Calculated properties

[DFT (r2SCAN)] ordered Ba0.75Ca0.25Se (space group P4/mmm), -1.5% uniaxial deformation along [110]: volume = 34.0 Å³/atom
[CAM-B3LYP+SOC] chalcopyrite ZnSnP2, +1.6% uniaxial deformation along [001]: lowest optical phonon at the zone centre (negative if imaginary) = 96.84 cm⁻¹
[PET-MAD-S 1.6 (machine-learned potential)] SrAu2Al (space group R-3m): energy of formation = -0.69 eV/atom
[DFT (r2SCAN)] Li2Tl2STe2Se (space group C2): energy of formation = -0.65 eV/atom
[r²SCAN+rVV10] TiV2S4Se2 (space group P-3m1): lowest optical phonon at the zone centre (negative if imaginary) = 26.96 cm⁻¹
[DFT-PBEsol] CaCl2 (space group Pbcn) (remark: without LO-TO splitting): top optical phonon = 253 cm-1
[DFT (r2SCAN)] TiNbC2 (space group R-3m): energy of formation = -0.90 eV/atom
[PET-MAD-S 1.6 (machine-learned potential)] Cu2Al2Te3Se (space group C2): bulk modulus = 55 GPa
[r²SCAN+SOC] WMoRuPt (space group Ama2), on the lattice of NbMoRuPt: density of states within about 0.2 eV of the Fermi level = 0.723 states/eV per atom
[DFT-PBEsol] 15R-ZnS (space group R3m), +1.5% biaxial strain parallel to (0001) (remark: doubtful: a label or description may not fit the structure that was computed): calculated smallest direct gap = 2.057 eV; vs experiment: unstrained ZnS (β, F-43m): band gap 3.6 eV (0 K)
[DFT (r2SCAN)] Ga2S3 (space group I41md) (remark: doubtful: two programs disagree under PBEsol): mean distance to the nearest neighbour = 2.248 Å
[PET-OMat-S (machine-learned potential)] CdZnGe2Sb4 (space group I-4) (remark: without LO-TO splitting): top optical phonon = 207 cm-1
[HSE06+D3] NOClF4 (space group I4cm), at 3 gigapascals: calculated band gap = 3.89 eV
[DFT (r2SCAN)] Cd6SeTe5 (space group R3): hole mass (harmonic mean over directions) = 0.252 m_e
[r²SCAN+D3(BJ)] Mg2SnSiN4 (space group I-42m), at 8 gigapascals: static permittivity = 8.4
[hybrid DFT (HSE06)] Sc6In4GaSn (space group I4/mmm): calculated band gap = 0.00 eV
[DFT-PBEsol] Heusler GdCu2In: lattice constant a = 6.575 Å, density = 9.329 g/cm³, mean distance to the nearest neighbour = 2.847 Å; vs experiment: a = 6.643 Å (diffraction)
[DFT (r2SCAN)] merenskyite (PdTe2), -1% uniaxial deformation along [11-20]: lattice constant a = 4.068 Å, lattice constant c = 5.279 Å, density = 7.989 g/cm³, mean distance to the nearest neighbour = 2.715 Å, shortest distance from Te to its first shell of neighbours = 2.715 Å, longest distance from Te to its first shell of neighbours = 2.716 Å; vs experiment: unstrained PdTe2 (CdI2 type, P-3m1): density 8.29 g/cm³ (polycrystal); unstrained PdTe2 (hexagonal, P-3m1): a = 4.04, c = 5.11 Å
[r²SCAN+rVV10+SOC] Cs2HgGeSe4 (space group I-42m), -3.6% uniaxial deformation along [110]: energy relative to the unstrained cell = 2.454 meV/atom, uniaxial stress, positive in tension = -0.691 GPa
[MACE-MPA-0 (machine-learned potential)] CaLaPdZn (space group F-43m): longitudinal speed of sound in a polycrystal = 3.504 km/s, transverse speed of sound in a polycrystal = 1.796 km/s, elastic Debye temperature = 205.5 K
[rev-vdW-DF2] B11 TiAu, +1.6% uniaxial deformation along [001]: density of states within about 0.2 eV of the Fermi level = 0.528 states/eV per atom, mean Fermi velocity = 4.290 10⁵ m/s, energy relative to the unstrained cell = 1.604 meV/atom, uniaxial stress, positive in tension = 1.760 GPa
[hybrid DFT (HSE06)] TaWAl2 (space group Pm): density of states within about 0.2 eV of the Fermi level = 0.291 states/eV per atom, mean Fermi velocity = 6.417 10⁵ m/s, shear modulus (Hill average) = 88.29 GPa, Young's modulus (Hill average) = 228.5 GPa, Poisson's ratio (Hill average) = 0.294, longitudinal speed of sound in a polycrystal = 5.250 km/s
[SevenNet-l3i5 (machine-learned potential)] Ni8B3C (space group P422): bulk modulus = 255 GPa
[DFT (r2SCAN)] Ba4BiAsO8 (space group Cmmm): hole mass (harmonic mean over directions) = 1.151 m_e
[MACE-MPA-0 (machine-learned potential)] CdHg2ZnS3Se (space group Pm): volume = 25.9 Å³/atom
[DFT-PBEsol] Cs2KYNb2O8 (space group P3m1): bulk modulus = 43 GPa
[rVV10] Mo2TiS5Se (space group Cm), keeping the Hf2TiS5Se lattice: density of states within about 0.2 eV of the Fermi level = 0.445 states/eV per atom
[DFT-PBEsol] In5BAs2Sb4 (space group P3m1): energy of formation = 0.17 eV/atom
[DFT (r2SCAN)] ordered Si0.5Ge0.5 (space group P-4m2) (remark: without LO-TO splitting): top optical phonon = 479 cm-1; vs experiment: Si0.5Ge0.5 (diamond-type random alloy, Fd-3m): highest zone-centre phonon 490 cm⁻¹ (film, 300 K, Raman scattering)
[rev-vdW-DF2] MgTe (space group R-3m), -0.5% biaxial strain parallel to (0001): calculated band gap = 2.10 eV; vs experiment: unstrained MgTe (phase not stated): band gap 3.6 eV
[DFT-PBEsol] Fe2CrCSn (space group P4/mmm), +3% uniaxial deformation along [001]: lowest optical phonon at the zone centre (negative if imaginary) = 89.56 cm⁻¹
[PET-OMat-S (machine-learned potential)] AgHgBi2As2 (space group Pm): lowest optical phonon at the zone centre (negative if imaginary) = 35.65 cm⁻¹